{"compound": "orthorhombic C₃SiTa₄", "space_group": "Pmm2, no. 25", "method": "optB88-vdW", "mean atomic volume [Å³ per atom]": 13.0}
{"compound": "rhombohedral F₂OSeY₂", "space_group": "R-3m, no. 166", "method": "HSE06 hybrid DFT", "mean atomic volume [Å³ per atom]": 15.6}
{"compound": "cubic PdSn₂", "space_group": "Fm-3m, no. 225", "method": "PET-OMAD-S (machine-learned potential)", "G_VRH [GPa]": 14.29, "aggregate Young's modulus Y (VRH) [GPa]": 40.66, "elastic stiffness constant C11 [GPa]": 115.8, "elastic stiffness constant C12 [GPa]": 73.11, "elastic stiffness constant C44 [GPa]": 10.88, "highest Gamma-point phonon wavenumber of the calculated cell [cm⁻¹]": 161.7}
{"compound": "cubic CoGeMn₂", "space_group": "F-43m, no. 216", "method": "DFT-LDA", "remark": "doubtful", "theoretical band gap [eV]": 0.00}
{"compound": "La2Zn2GeSn", "space_group": "P-6m2", "method": "MACE-MPA-0 (machine-learned potential)", "elastic stiffness constant C44 [GPa]": 43.46, "polycrystalline Poisson's ratio ν (Hill average)": 0.226, "longitudinal acoustic velocity (polycrystalline average) [km/s]": 4.090, "polycrystalline transverse sound velocity [km/s]": 2.434, "elastic-constant Debye temperature TD [K]": 274.2}
{"compound": "tetragonal BiCaCd", "space_group": "I4/mmm, no. 139", "method": "r2SCAN meta-GGA", "mass density [g/cm³]": 7.035, "mean NN distance [Å]": 3.213, "a-axis length [Å]": 4.528, "cell length c [Å]": 16.65, "mean distance d_avg of the 12 nearest atoms from the Cd site [Å]": 3.327}
{"compound": "monoclinic NbO₄Y", "space_group": "P2/c, no. 13", "system": "-2.4% uniaxial strain along [100]", "method": "HSE06 hybrid DFT", "theoretical band gap [eV]": 5.07, "experimental value": "unstrained NbO4Y (C2/c): band gap 4.1 eV"}
{"compound": "hexagonal CuSn", "space_group": "P6/mmm, no. 191", "method": "HSE03", "mean atomic volume [Å³ per atom]": 19.6, "experimental value": "CuSn (P63/mmc): volume 19.33 Å³/atom (diffraction)"}
{"compound": "zincblende Si₀.₅Ge₀.₅", "space_group": "F-43m, no. 216", "system": "+2% biaxial strain in the (110) plane, other dimensions held", "method": "Tersoff (force field)", "energy relative to the unstrained structure [meV atom⁻¹]": 10.85, "average in-plane stress (tensile positive) [GPa]": 3.911}
{"compound": "orthorhombic ordered Mg₀.₅Zn₀.₅S₀.₂₅Te₀.₂₅Se₀.₅", "space_group": "Pmm2, no. 25", "method": "DFT (PBEsol)", "G_VRH [GPa]": 19.64, "aggregate Young's modulus Y (VRH) [GPa]": 52.47, "highest Gamma-point phonon wavenumber of the calculated cell [cm⁻¹]": 338.9, "excess enthalpy over a mechanical mixture of Pmm2 Mg₂Zn₂STe₃ and Pmm2 Mg₂Zn₂SSe₃ [meV atom⁻¹]": 9.174, "polycrystalline Poisson's ratio ν (Hill average)": 0.336, "longitudinal acoustic velocity (polycrystalline average) [km/s]": 4.368}
{"compound": "rhombohedral Lu₂Ni₃Ru", "space_group": "R-3m, no. 166", "system": "-1.2% biaxial strain in the (10-10) plane", "method": "r2SCAN meta-GGA", "density of states N(E) averaged over approximately EF ± 0.2 eV [states/eV per atom]": 0.892, "energy relative to the unstrained structure [meV atom⁻¹]": 3.044, "average in-plane stress (tensile positive) [GPa]": -2.864}
{"compound": "hexagonal AgRbS", "space_group": "P6₃/mmc, no. 194", "method": "GAM", "remark": "without LO-TO splitting", "maximum zone-center phonon frequency (no LO-TO splitting) [cm⁻¹]": 150}